Benchmark for L21 Fe2CrGa

Volume: calculated: GGA-PBEsol 11.04 Å³/atom | expt.: 12.35 Å³/atom (diffraction)
Net moment: calculated: GGA-PBEsol 0.25 μB/atom | expt.: 0.65 μB (saturation moment per atom, L2_1)